PrVOSe2 (space group C2/m), -1% biaxial strain in the (001) plane by PBEsol → density of states within about 0.2 eV of the Fermi level 1.760 states/eV per atom, spin polarisation near the Fermi level 97.65 %, largest spin moment on one atom 1.893 μB, energy relative to the unstrained cell 2.347 meV/atom, mean in-plane stress, positive in tension -2.022 GPa
SrCuO₆I (space group P3̄1c, No. 163), biaxially strained by -3% in the (0001) plane by PET-OMat-S (machine-learned potential) → volume 13.7 Å³/atom
CaMgPd2Si2 (space group P-3m1), +1% uniaxial strain along [11-20] by PET-OMAD-S (machine-learned potential) → volume 17.9 Å³/atom
InGaPSb (space group R3m, No. 160), same cell size and shape as InAlPSb by r2SCAN → mean distance to the nearest neighbour 2.556 Å, mean distance from the Ga site to its 4 nearest neighbours 2.525 Å
Pd₅As (space group C2/m, No. 12) by PBEsol → volume 14.7 Å³/atom; vs observed: Pd5As (C2): volume = 14.81 Å³/atom (diffraction)
Ti₂Co₄ZnAl (space group P4/mmm, No. 123) by r2SCAN → density 7.340 g/cm³, mean distance to the nearest neighbour 2.490 Å, lattice constant a 3.992 Å, lattice constant c 6.018 Å, mean distance from the Zn site to its 8 nearest neighbours 2.518 Å
BePbN₂ (space group I4̄2d, No. 122) by HSE06 → elastic constant C33 224.6 GPa, elastic constant C44 118.2 GPa, Poisson's ratio (Hill average) 0.256, longitudinal speed of sound in a polycrystal 5.592 km/s, transverse speed of sound in a polycrystal 3.203 km/s, elastic Debye temperature 466.7 K
HgB₂GeO₆ (space group R3̄, No. 148) by r2SCAN → mean electron effective mass 0.48 m_e
Si₄CSn₃ (space group Pmm2, No. 25), biaxially strained by +2% in the (001) plane by PET-MAD-S 1.6 (machine-learned potential) → volume 22.5 Å³/atom
Ti₆ZnGa (space group Pm3̄, No. 200) by HSE06 → density of states within about 0.2 eV of the Fermi level 0.513 states/eV per atom
GaSCl (space group Amm2, No. 38) by HSE06+D3 → density 2.688 g/cm³, mean distance to the nearest neighbour 2.143 Å, lattice constant a 3.586 Å, lattice constant b 7.136 Å, lattice constant c 6.626 Å, mean distance from the Cl site to its first shell of neighbours 2.123 Å
Cs₂HgSe₂ (space group C2/m, No. 12), under biaxial strain of +2.4% in the (001) plane, other dimensions fixed by HSEsol → computed band gap 2.46 eV; vs observed: unstrained Cs2HgSe2 (Pbam): band gap = 2.9 eV (powder, diffuse reflectance)